Calculated properties

Within HSE06, Rb₂KCoH₆ (Fm3̄m, No. 225) is found to have a calculated widest gap near the Fermi level of 4.403 eV and a calculated gap between filled and empty levels of 4.403 eV.

A neutral Ge vacancy (V_Ge) in Ba₂NiGe (R3m, No. 160) (28-atom supercell) was studied in HSE06, where its density of states within about 0.4 eV of the Fermi level equals 0.610 states/eV per atom.

Zr at the Ta position (Zr_Ta) (site 1 of 3) in Hf₃Ta₄NbC₈ (P2/m, No. 10) (1 of 8 replaced) was studied in PET-OMAD-S (machine-learned potential), where its substitution energy equals -0.49 eV.

Within PBEsol, Re substituting for Ag in AgBC4N4 (P-43m) (1 in 4) is found to have a net spin moment of the cell of 2 μB and a largest spin moment on one atom of 0.477 μB.

Within TM, a sheet of RuI3 (R-3) (3 layers) is found to have a work function of 5.34 eV.

Within HSE03, the (100) face of USbTe (P4/nmm, No. 129) (8.5-Å-thick slab) is found to have a calculated band gap of 0.00 eV. As measured, bulk USbTe (P4/nmm) has a band gap of 0 eV (a metal, no gap).

SrCaMgP₂ (Cmc2₁, No. 36) was studied in PET-OMat-S (machine-learned potential), where its volume equals 25.2 Å³/atom.

Within vdW-DF-cx, Pb substituting for Al (next to 6 Al, 5 Pt and 2 Rh) in RhPt3Al4 (R3) (1 in 16) is found to have a density of states within about 0.4 eV of the Fermi level of 0.396 states/eV per atom.

Within PET-OMat-S (machine-learned potential), LiScPdGe (F4̄3m, No. 216) is found to have a shear modulus (Hill average) of 45.84 GPa, a Young's modulus (Hill average) of 119.2 GPa, an elastic constant C11 of 127.5 GPa, an elastic constant C12 of 85.65 GPa, an elastic constant C44 of 76.93 GPa and a Poisson's ratio (Hill average) of 0.300.

Within r2SCAN, the (010) surface of Co2Pt2NiAl (C2/m) (3.7 Å film) is found to have a magnetic moment of 0.81 μB/atom.

A neutral Y vacancy (V_Y) (next to 2 P, 1 S and 3 Se) in Y₈P₃Se₄S (R3̄m, No. 166) (32-atom supercell) was studied in vdW-DF-C09, where its density of states within about 0.4 eV of the Fermi level equals 0.321 states/eV per atom.

A neutral In vacancy (site 4 of 5) in In5AlAs2Sb4 (Pm) (24-atom cell, from the pure elements) was studied in r2SCAN (remark: doubtful), where its formation energy equals 3.35 eV.

Within PBEsol+DMFT, the (101̄0) face of La₂Rh₃Ge (P6₃/mmc, No. 194) (4.9-Å-thick slab) is found to have a largest lasting moment of a d shell in the paramagnet of 0.156 μB, a largest instantaneous moment of a d shell of 1.215 μB and a mass enhancement of the quasiparticles of 1.145.

Within HSEsol+SOC, the (112̄0) face of BiGaTeO₆ (P312, No. 149) (7.8-Å-thick slab) is found to have an electron affinity of 4.58 eV.

MgBe₃Ge₄P₈ (C2, No. 5) was studied in r2SCAN, where its calculated band gap equals 1.27 eV.

P at the N position (P_N) in antiperovskite Cr₃GaN (1 of 8 replaced) was studied in PBEsol, where its density of states within about 0.4 eV of the Fermi level equals 1.090 states/eV per atom.